DFT results

Compound & Symmetry & System & Method & Lattice constant a [Å] & Density [g/cm³] & Mean distance to the nearest neighbour [Å] & Mean distance from the Cu site to its 8 nearest neighbours [Å] & expt. \\
\hline
GdCu & Pm-3m & at 4 GPa & PBE & 3.449 & 8.937 & 2.987 & 2.987 & GdCu (Pm-3m) at ambient pressure: a = 3.502 Å \\